Computed values

## Mo2W (space group Fmmm, orthorhombic), strained +2.4% in shear between [100] and [001]
EAM (force field) results
energy difference ΔE with respect to the unstrained lattice: 3.573 meV per atom
shear component of the stress tensor: 3.034 GPa

## Zn5Ce (space group P6/mmm, hexagonal), (11-20)-plane biaxial strain: +1.2%
GGA-PBEsol results
calculated band gap: 0.00 eV

## VTiSi (space group R3m, rhombohedral), P = 6 GPa
rev-vdW-DF2 results
calculated band gap: 0.00 eV

## K3HI2 (space group P4/mmm)
DFT-LDA results
heat of formation: -1.17 eV per atom

## NiCoHfSi2 (space group I-4m2, tetragonal)
r²SCAN results
volume: 13.2 Å³ per atom

## ZrGe2O6 (space group C222)
PET-OMat-S (machine-learned potential) results
remark: without LO-TO splitting
maximum zone-center phonon frequency (no LO-TO splitting): 960 cm-1

## LiAg3Cl4 (space group C2/m), +3% biaxial strain in the (001) plane, other dimensions held
GGA-PBE results
electron band mass: 0.32 m_e

## In2GaAlO6 (space group P-6m2)
GW (G0W0@PBEsol) results
calculated band gap: 3.52 eV

## NbBiK2O6 (space group P4/mmm, tetragonal), fixed K2TaNbO6 cell
GGA-PBEsol results
calculated band gap: 0.00 eV

## Ta2O5 (space group I4/mmm, tetragonal), P = 2.5 GPa
GGA-PBEsol results
relative volume change: -1.643 %

## PtCoRuTa (space group P4mm, tetragonal)
DFT-LDA results
remark: doubtful
largest atomic spin magnetic moment: 0.000 Bohr magnetons

## Al5Zn2Cu3 (space group Cm, monoclinic), under uniaxial strain of -2.4% in the [001] direction
GGA-PBEsol results
volume: 14.4 Å³ per atom

## NiCo (space group P4/nmm, tetragonal)
revTPSS results
remark: doubtful: it includes the strain energy of another functional's geometry
heat of formation: 0.00 eV per atom

## Sb2S3 (space group R-3m)
SevenNet-l3i5+D3(BJ) (machine-learned potential) results
Voigt–Reuss–Hill shear modulus: 21.56 GPa
Young's modulus (Voigt–Reuss–Hill average): 56.57 GPa
elastic stiffness constant C11: 89.73 GPa
elastic stiffness constant C12: 39.76 GPa
elastic stiffness constant C13: 38.16 GPa
elastic stiffness constant C33: 55.02 GPa

## KBr (space group Fm-3m, cubic), fixed KCl cell
optB88-vdW results
direction-averaged hole mass m_h (harmonic mean): 1.062 m_e

## TaP2 (space group C2/m, monoclinic)
SevenNet-0 (machine-learned potential) results
volume: 16.2 Å³ per atom

## CrBaSb2 (space group I4/mmm, tetragonal)
PET-OMat-S (machine-learned potential) results
remark: not the ground state
bulk modulus K: 35 GPa

## Ni2CoB3 (space group C2/m, monoclinic)
r²SCAN results
DOS near E_F (about ±0.4 eV): 0.341 states/eV per atom

## Al3Ga2P4As (space group R3m, rhombohedral)
PET-OMAD-S (machine-learned potential) results
heat of formation: -0.47 eV per atom

## Al5GaSb6 (space group P3m1, trigonal)
DFT-LDA results
direction-averaged hole mass m_h (harmonic mean): 0.152 m_e

## RuNi (space group R-3m, rhombohedral)
GGA-PBEsol results
DOS near E_F (about ±0.2 eV): 1.445 states/eV per atom
Fermi-surface average of v_F: 3.190 10⁵ m/s

## BiCl3, 2D sheet, in-plane uniaxial ε = +1.6%, ⊥ shortest lattice translation
HSE results
calculated band gap: 4.27 eV

## β-InSe
PBE+D3(BJ) results
a: 4.033 angstrom
cell parameter along the c axis: 16.77 angstrom
theoretical density: 5.447 g/cm³
nearest-neighbor distance averaged over all atoms: 2.661 angstrom
shortest bond length from Se to its first coordination sphere: 2.661 angstrom
longest Se bond length in the first coordination shell: 2.661 angstrom
expt.: a = 4, c = 16.62 Å (powder, X-ray diffraction), density 5.55 g/cm³ (hexagonal)

## Dy2Ni2SiGe2 (space group Cmcm)
GGA-PBE results
heat of formation: -0.77 eV per atom

## W2F5 (space group C2/c, monoclinic), fixed Cr2F5 cell
HSE results
remark: doubtful: a missing or small moment may come from starting with too little spin, or none
calculated band gap: 0.00 eV

## FeMnCO4 (space group Pnma, orthorhombic)
PBE+U results
volume: 11.5 Å³ per atom

## MoZrLi2O6 (space group R3, rhombohedral)
PET-OMat-S (machine-learned potential) results
bulk modulus K: 103 GPa

## SiGe (space group R3m)
DFT-LDA results
calculated band gap: 0.32 eV
expt.: Si0.5Ge0.5 (alloy, amorphous): optical gap 1.45 eV (film, hydrogenated a-Si,Ge:H, about 50 at.% Ge, glow discharge, Tauc plot)

## Sn3GeSi2N8 (space group Pm, monoclinic), (100)-plane biaxial strain: +1.5%
DFT-LDA results
electron band mass: 0.26 m_e

## Sn2VHfS8 (space group C2/m, monoclinic), fixed TiVSn2S8 cell
DFT-LDA results
DOS near E_F (about ±0.4 eV): 0.396 states/eV per atom
degree of spin polarisation around E_F: 37.81 %
largest atomic spin magnetic moment: 0.859 Bohr magnetons

## L21 InAu2Lu
r²SCAN results
DOS near E_F (about ±0.2 eV): 0.384 states/eV per atom
Fermi-surface average of v_F: 9.428 10⁵ m/s

## ordered Sc0.5In0.5N (space group C2, monoclinic)
GGA-PBE results
heat of formation: -0.75 eV per atom